[r2SCAN meta-GGA] Heusler Fe2MnSi: unit-cell parameter a = 5.548 Å, theoretical density = 7.574 g/cm^3, nearest-neighbor distance averaged over all atoms = 2.402 Å, shortest Mn–neighbor distance in the first coordination shell = 2.402 Å, longest Mn bond length in the first coordination shell = 2.402 Å [experiment: a = 5.59 Å (diffraction)]
[HISS] rutile SnO2 (space group P42/mnm, No. 136), +1.6% uniaxial strain along [110]: theoretical lowest direct bandgap = 4.281 eV, strain energy per atom = 3.660 meV/atom, tension-positive uniaxial stress = 6.154 GPa [experiment: unstrained SnO2 (P42/mnm): band gap 3.5 eV (approximate)]
[HSEsol] monoclinic GaS (space group C2/m, No. 12): theoretical lowest direct bandgap = 2.655 eV [experiment: GaS (hexagonal layered, P63/mmc): smallest direct gap 3.1 eV]
[r2SCAN meta-GGA] Ca4N2ClI (space group R-3m), -1.2% biaxial strain in the (11-20) plane (remark: without LO-TO splitting): maximum zone-center phonon frequency (no LO-TO splitting) = 499 cm^-1
[r2SCAN meta-GGA] In2Au3Sb5 (space group R3m): formation energy per atom = 0.04 eV/atom
[GGA-PBEsol] hexagonal Pb2CGe (space group P63mc, No. 186): bulk modulus B = 57 GPa
[GGA-PBEsol] tetragonal AgIr2Cd3 (space group P4/mmm, No. 123): bulk modulus B = 149 GPa
[r2SCAN meta-GGA] stannite-type ZnCu2SiS4: static dielectric constant = 9.1
[optPBE-vdW] cubic BiRuTiLi (space group F-43m, No. 216): average electron effective mass = 0.33 m_0
[mBEEF] tetragonal Ti2LaKO6 (space group P4/mmm, No. 123): formation energy per atom = -3.34 eV/atom
[HSE06 hybrid DFT] IrNi7 (space group Fm-3m): theoretical bandgap = 0.00 eV
[DFT-LDA] rhombohedral Ti2NAs (space group R3m, No. 160): theoretical bandgap = 0.00 eV
[HSE12s] cubic GaCu4Sc (space group F-43m, No. 216): bulk modulus B = 110 GPa
[SG4] tetragonal NiRh4 (space group I4/m, No. 87): DOS near E_F (about ±0.2 eV) = 1.491 states/eV per atom
[PET-OMat-S (machine-learned potential)] CsCl-type AlRh, -1% uniaxial strain along [110]: mean atomic volume = 13.5 Å³ per atom
[GGA-PBEsol] CdS (space group P42/mnm), -2.4% uniaxial strain along [110] (remark: without LO-TO splitting): maximum zone-center phonon frequency (no LO-TO splitting) = 314 cm^-1 [experiment: CdS (F-43m): highest zone-centre phonon 246 cm⁻¹ (film, 4.1 nm, 100 K, in situ resonant Raman)]
[HSE06 hybrid DFT] monoclinic PtPdNa4Se4 (space group Cm, No. 8) (remark: doubtful: it includes the strain energy of another functional's geometry): Na2PtSe2–Na2PdSe2 mixing energy (Cmc21 endmembers as reference) = 0.074 meV/atom
[GGA-PBEsol] trigonal Cs3BrI2 (space group P-3m1, No. 164): static dielectric constant = 5.6
[r2SCAN meta-GGA] orthorhombic SnPd4 (space group Cmmm, No. 65) (remark: without LO-TO splitting): maximum zone-center phonon frequency (no LO-TO splitting) = 209 cm^-1
[GGA-PBEsol] trigonal InSc4YN6 (space group P-3m1, No. 164): formation energy per atom = -1.65 eV/atom
[PET-OMAD-S (machine-learned potential)] monoclinic InTlCaCl4 (space group Cm, No. 8): formation energy per atom = -1.54 eV/atom
[DFT-LDA] TaNbW2C2 (space group P3m1) (remark: doubtful: it includes the strain energy of another functional's geometry): formation energy per atom = -0.37 eV/atom
[r2SCAN meta-GGA] chalcopyrite-type CuPN2, -3.6% uniaxial strain along [001]: static dielectric constant = 10.3
[r2SCAN meta-GGA] cubic Fe (space group Fm-3m, No. 225) (remark: doubtful): single-crystal elastic constant C44 = 269.8 GPa, ν_H = 0.254, v_L (polycrystal) = 7.761 km/s, transverse elastic wave velocity in the polycrystal = 4.458 km/s, θ_D from elastic constants = 685.9 K [experiment: Fe (Im-3m): longitudinal speed of sound 5950 m/s (polycrystal, electrolytic), transverse speed of sound 3200 m/s; Fe (phase not stated): Debye temperature 467 K (calorimetric, approximate high-temperature limit); Fe (α, Im-3m): Poisson's ratio 0.28 (293 K)]